Formula & Space group & Method & R2SCAN gap with the coupling [eV] & lab value \\
\hline
S2 Se2 Sn1 Sr2 & P2$_1$/m, No. 11 & r²SCAN+SOC & 1.87 & - \\
LaCuO3 & P21/c & r²SCAN+SOC & 1.21 & - \\
C$_7$H$_5$ClN$_4$ & P$\bar{1}$, No. 2 & r²SCAN+SOC & 3.12 & - \\
B2 Bi1 F10 H1 & P2$_1$/m, No. 11 & r²SCAN+SOC & 4.97 & - \\
Br4 Ga1 Li1 Na2 & Imma, No. 74 & r²SCAN+SOC & 3.37 & - \\
Ag2 As2 Cs3 Na1 & Pm, No. 6 & r²SCAN+SOC & 1.14 & - \\
K3Zn2F7 & I4/mmm & r²SCAN+SOC & 4.92 & - \\
As2 S2 Se1 & P2$_1$/c, No. 14 & r²SCAN+SOC & 1.26 & As2 S2 Se1 (amorphous): optical gap = 1.79 eV (298 K, glass; edge at 15% transmission, 0.178 cm thick (absorption about 8 cm-1), optical transmission) \\
Ba2 Br1 Lu1 O3 & P4/nmm, No. 129 & r²SCAN+SOC & 3.44 & - \\
Na$_3$LiTi$_2$Si$_4$O$_{14}$·2H$_2$O & C2/c, No. 15 & r²SCAN+SOC & 4.11 & - \\
In2Se3 & C2/m & r²SCAN+SOC & 0.51 & In2Se3 (α): band gap = 1.2 eV \\
Cl10 K4 Mg3 & I4/mmm, No. 139 & r²SCAN+SOC & 5.56 & - \\
Ir1 Lu1 O6 Sr3 & R$\bar{3}$c, No. 167 & r²SCAN+SOC & 2.71 & - \\
cubic HfO$_2$ & - & r²SCAN+SOC & 4.31 & HfO2 (P21/c): band gap = 5.9 eV \\
Sr2YBiO6 & P21/c & r²SCAN+SOC & 2.83 & - \\
Ba1 Bi1 O5 V1 & P$\bar{1}$, No. 2 & r²SCAN+SOC & 3.18 & - \\
C$_{11}$H$_{12}$O$_2$ & P$\bar{1}$, No. 2 & r²SCAN+SOC & 3.36 & - \\
B3 Fr1 H12 Sr1 & P2$_1$2$_1$2, No. 18 & r²SCAN+SOC & 6.21 & - \\
Cd1 Se2 Zn1 & Pnma, No. 62 & r²SCAN+SOC & 1.14 & Cd1 Se2 Zn1 (alloy, F-43m): band gap = 2.1 eV (experimental value quoted from Adachi's 2009 compilation) \\
NaCa$_2$C$_3$H & P4/mbm, No. 127 & r²SCAN+SOC & 1.58 & - \\
C$_6$H$_{10}$N$_4$O$_4$ & P$\bar{1}$, No. 2 & r²SCAN+SOC & 1.75 & - \\
Ca1 F6 Ge1 & P312, No. 149 & r²SCAN+SOC & 7.41 & - \\
Ba2 La1 Na1 S4 & P2/m, No. 10 & r²SCAN+SOC & 1.91 & - \\
Cs2 I6 Li1 Rh1 & P$\bar{3}$m1, No. 164 & r²SCAN+SOC & 1.25 & - \\